Computed values

According to GGA-PBEsol, rhombohedral IrPd2AgO6 (R3, #146) has a ΔH_f of -0.41 eV per atom.
At the LDA level, orthorhombic HgBr2 (Cmc2_1, #36) shows a theoretical VBM–CBM gap of 2.01 eV. In the lab, it shows a band gap of 3.3 eV.